YMnO3 (P63cm) by PBE+U => maximum local spin moment 3.930 Bohr magnetons; vs measured: ordered moment = 2.9 μB (hexagonal, for Mn, 30 K, neutron powder diffraction)
MoReTe4 (P-6m2) by rVV10 => maximum local spin moment 0.400 Bohr magnetons
bismuth ferrite (R3m, rhombohedral) by PBEsol => maximum local spin moment 3.678 Bohr magnetons; vs measured: BiFeO3 (R3c): ordered moment = 3.75 μB (for Fe)
NiCrSe$_{2}$ (P-3m1, trigonal), P = 7.5 GPa by HSE06 => maximum local spin moment 3.124 Bohr magnetons
Ti$_{2}$MnCdO$_{6}$ (R3, rhombohedral), (0001) biaxial strain, ε = -0.75% by LDA+U => maximum local spin moment 4.562 Bohr magnetons
vanadium dioxide(B) by LDA (remark: doubtful: differences from other cells or methods may come from unequal k-meshes, smearings or other settings) => maximum local spin moment 0.758 Bohr magnetons
AgMnTiO4 (Pnma) by PBE+U => maximum local spin moment 3.930 Bohr magnetons
MnCdSeTe (Cm, monoclinic), -0.75% strain applied along the [100] axis by HSE06 => maximum local spin moment 4.285 Bohr magnetons
CuCrTiSe4 (Ima2) by r²SCAN => maximum local spin moment 3.038 Bohr magnetons
CuCoMnGe2 (Pmma) by PBE => maximum local spin moment 2.440 Bohr magnetons
NiK$_{2}$O$_{2}$ (I4/mmm, tetragonal), (001) biaxial strain, ε = -3% by HSE06 => maximum local spin moment 1.412 Bohr magnetons
Cr$_{8}$Ni$_{3}$MnO$_{16}$ (Pmm2, orthorhombic) by r²SCAN => maximum local spin moment 4.430 Bohr magnetons